CaO6P2 in P1 by DFT (r2SCAN) → mean atomic volume 16.1 Å^3/atom; vs expt.: CaO6P2 (Cc): volume = 13.07 Å³/atom (296 K, diffraction)
grattarolaite (Fe3O7P) by r2SCAN+U → mean atomic volume 11.6 Å^3/atom; vs expt.: volume = 11.54 Å³/atom (diffraction)
CaNSr in P-3m1 by DFT (r2SCAN) → mean atomic volume 26.8 Å^3/atom
LiTl3Bi in I4mm by r2SCAN+rVV10 → mean atomic volume 26.8 Å^3/atom
SrMg2Cl6 in P-31m by r2SCAN+rVV10 → mean atomic volume 24.9 Å^3/atom
Cl6Cs2KRh in Fm-3m by r2SCAN+rVV10 → mean atomic volume 29.2 Å^3/atom
ZrRhBi in F-43m by r2SCAN+D4 → mean atomic volume 21.7 Å^3/atom
CaHgK2 in Pbcm by r2SCAN+rVV10 → mean atomic volume 50.7 Å^3/atom